Simulation summary

[r²SCAN] Si1 Ti1 (No. 65), (010) biaxial strain, ε = +1% (remark: without LO-TO splitting): highest-frequency Γ mode without LO–TO splitting = 357 cm^-1
[GGA-PBEsol] Co5 Fe1 Mn1 Pt1 (No. 47), -3.6% uniaxial strain parallel to [001]: cell parameter a = 3.580 Å, lattice parameter b = 5.065 Å, cell parameter along the c axis = 4.884 Å, crystal density = 11.26 g cm⁻³, ⟨dNN⟩ = 2.409 Å, shortest center-to-vertex distance in the Co coordination polyhedron = 2.377 Å
[PET-OMat-S (machine-learned potential)] Cr3Nb2WN6 (Cmmm): formation energy = -0.5 eV atom⁻¹
[GGA-PBEsol] Ga1 In2 Sn1 Ti12 (No. 187): cell parameter a = 5.787 Å, cell parameter along the c axis = 9.383 Å, crystal density = 6.057 g cm⁻³, ⟨dNN⟩ = 2.850 Å
[WC] N1 Zr1 (No. 194), (0001) biaxial strain, ε = -0.8%: near-Fermi-level density of states (DOS, window half-width ≈ 0.2 eV) = 0.271 states/eV per atom
[GGA-PBE] Pd2 Rh1 Sn1 V2 (No. 164): magnetic moment per atom = 0.7 μB/atom
[GGA-PBEsol] Al1 O4 Ta1 (No. 12), (001) biaxial strain, ε = -2%: cell parameter a = 11.92 Å, lattice parameter b = 3.710 Å, cell parameter along the c axis = 6.529 Å, crystal density = 6.559 g cm⁻³, ⟨dNN⟩ = 1.845 Å, shortest center-to-vertex distance in the Ta coordination polyhedron = 1.814 Å; vs experiment: Al1 O4 Ta1 (C2/m): a = 12.135, b = 3.776, c = 6.449 Å (database entry for the structure in Z. Anorg. Allg. Chem. 596, on the paper's own axes); unstrained Al1 O4 Ta1 (alumotantite, Pbcn): density 7.47 g/cm³
[r2SCAN+D3(BJ)-ATM] Al1 C4 Si1 Ti6 (No. 187), (0001) biaxial strain, ε = +1% (remark: doubtful: the average over energy may be far from the value at the Fermi level itself, and can even change the other way): near-Fermi-level density of states (DOS, window half-width ≈ 0.4 eV) = 0.298 states/eV per atom